{"compound": "Mg4HfZrPb2", "space_group": "P4/mmm", "method": "PET-MAD-S 1.6 (machine-learned potential)", "excess enthalpy over a mechanical mixture of P4/mmm Mg2HfPb and P4/mmm Mg2ZrPb [meV/atom]": 0.069}
{"compound": "CuWO4", "space_group": "P21/c", "method": "r²SCAN", "remark": "not the ground state", "volume per atom [Å3/atom]": 11.0, "lab value": "CuWO4 (P-1): volume = 11.02 Å³/atom (diffraction)"}
{"compound": "Ti2TaSi6", "space_group": "C222", "method": "r²SCAN", "incompressibility [GPa]": 167}
{"compound": "SrNiSn2Ge", "space_group": "I4mm", "system": "neutral nickel on the germanium site, 25 atoms per supercell", "method": "r²SCAN", "mean density of states in a window of roughly ±0.4 eV centred on EF [states/eV per atom]": 0.405}
{"compound": "Pb3CdSeTe3", "space_group": "Cm", "system": "(010) surface, 8.8 Å thick", "method": "LDA", "ionization potential (IP) [eV]": 5.04}
{"compound": "Y4NiPd3Si2", "space_group": "Cm", "method": "r²SCAN", "computed bandgap [eV]": 0.00}
{"compound": "RbLaSe2", "space_group": "R-3m", "system": "(11-20) surface, 8.8 Å thick", "method": "HSE", "surface formation energy [J/m²]": 0.53}
{"compound": "SrRhGa", "space_group": "P4/nmm", "system": "(100) surface, 17.4 Å thick", "method": "HISS", "mean density of states in a window of roughly ±0.2 eV centred on EF [states/eV per atom]": 0.353}
{"compound": "Nb3Fe", "space_group": "P4/mmm", "method": "r²SCAN", "remark": "doubtful", "maximum local spin moment [μ_B]": 2.516}
{"compound": "BaFe2H6", "system": "(10-11) film, about 9 Å thick (on the ordered crystal's own axes)", "method": "PBEsol+DMFT", "largest local d moment surviving at long times in the paramagnet [μ_B]": 2.495, "largest unscreened (instantaneous) d-shell local moment [μ_B]": 2.688}
{"compound": "InGaSe3", "space_group": "P21/m", "method": "rVV10", "remark": "without LO-TO splitting", "highest Γ-point phonon frequency [cm-1]": 253}
{"compound": "Hf4Sb2AsP", "space_group": "P-3m1", "system": "neutral arsenic interstitial, 32 atoms per supercell", "method": "v2-sregTM", "mean density of states in a window of roughly ±0.4 eV centred on EF [states/eV per atom]": 0.340}
{"compound": "ScPtGa", "space_group": "P-6m2", "system": "magnesium incorporated on the scandium sublattice, site fraction 1/12", "method": "vdW-DF2", "remark": "doubtful: it includes the strain energy of another functional's geometry", "energy of substitution [eV]": 0.99}
{"compound": "RbScS2", "space_group": "R-3m", "system": "(11-20) surface, 11.4 Å thick", "method": "PET-OMat-S (machine-learned potential)", "surface formation energy [J/m²]": 0.40}
{"compound": "Ba2SnTiO6", "space_group": "Fm-3m", "system": "gallium incorporated on the titanium sublattice, site fraction 1/4", "method": "r²SCAN", "energy of substitution [eV]": 6.42}
{"compound": "Cd2HgSSe2", "space_group": "I-4m2", "system": "(100) surface, 8.5 Å thick", "method": "SCAN", "remark": "doubtful: it includes the strain energy of another functional's geometry", "surface formation energy [J/m²]": 0.31}
{"compound": "Co2NiCuAl4", "space_group": "Amm2", "system": "gallium incorporated on the aluminum sublattice (site 1 of 2), site fraction 1/16", "method": "r²SCAN", "energy of substitution [eV]": 0.63}
{"compound": "ScZr4Cu", "space_group": "P4/mmm", "system": "(110) surface, 8.9 Å thick", "method": "r²SCAN", "mean nearest-neighbour distance [Å]": 2.880, "height difference between the highest and lowest nuclei in the film [Å]": 7.012, "closest atom–atom distance [Å]": 2.710}
{"compound": "Pd2TeSe6", "space_group": "P-31m", "method": "GGA-PBEsol", "unit-cell edge length a [Å]": 6.702, "c-axis lattice parameter [Å]": 4.812, "volumetric mass density [g/cm3]": 7.223, "mean nearest-neighbour distance [Å]": 2.582, "closest atom–atom distance [Å]": 2.555}
{"compound": "La2Pd4Ga3Si", "space_group": "C222", "system": "neutral silicon on the gallium site (4-fold site), 30-atom simulation cell, with respect to the elemental phases", "method": "PET-OMat-S (machine-learned potential)", "E_form [eV]": -0.17}
{"compound": "Mg14InBi", "space_group": "P-6m2", "method": "r²SCAN", "mean density of states in a window of roughly ±0.4 eV centred on EF [states/eV per atom]": 0.388}
{"compound": "Sc5GaN6", "space_group": "C2/m", "method": "r²SCAN", "volume per atom [Å3/atom]": 11.2}
{"compound": "Ag2CuSnSe4", "space_group": "I-42m", "system": "(100) surface, 11.4 Å thick", "method": "r2SCAN+D3(BJ)", "mean density of states in a window of roughly ±0.2 eV centred on EF [states/eV per atom]": 0.421}
{"compound": "Rh4CoAl5", "space_group": "P4/mmm", "system": "(101) surface, 11.6 Å film", "method": "HSE", "maximum local spin moment [μ_B]": 1.422}
{"compound": "AgAuSn2Sb2", "space_group": "P-4m2", "method": "GGA-PBEsol", "elastic-constant Debye temperature TD [K]": 103.4}
{"compound": "CaYZn10", "space_group": "Pmmm", "system": "neutral zinc monovacancy (site 2 of 5), 24-atom simulation cell, with respect to the elemental phases", "method": "r²SCAN", "E_form [eV]": 1.05}
{"compound": "Ti2MnIn", "space_group": "P4/mmm", "system": "(110) surface, 6.4 Å thick", "method": "GGA-PBEsol", "mean density of states in a window of roughly ±0.2 eV centred on EF [states/eV per atom]": 0.829}
{"compound": "CoNi3", "space_group": "P4/mmm", "system": "(110) surface, 6.9 Å thick", "method": "r²SCAN", "E_vac − EF [eV]": 4.81}
{"compound": "MgGdAg", "space_group": "P-62m", "system": "(10-10) surface, 13.2 Å thick", "method": "r²SCAN", "remark": "not the ground state", "E_vac − EF [eV]": 3.10}
{"compound": "Ag2GaAl6", "space_group": "C2/m", "system": "neutral oxygen interstitial defect, 27-atom simulation cell, with respect to the elemental phases", "method": "LDA", "remark": "doubtful: it includes the strain energy of another functional's geometry", "E_form [eV]": -4.01}
{"compound": "Ti5Sb3", "system": "(101) film, about 7 Å thick, with Nb for the outermost Ti", "method": "r²SCAN", "E_vac − EF [eV]": 4.05}
{"compound": "TaS5", "space_group": "P21/m", "system": "isolated sheet, layer number N = 1", "method": "HSE06+D3(BJ)", "remark": "doubtful", "E_vac − EF [eV]": 4.92}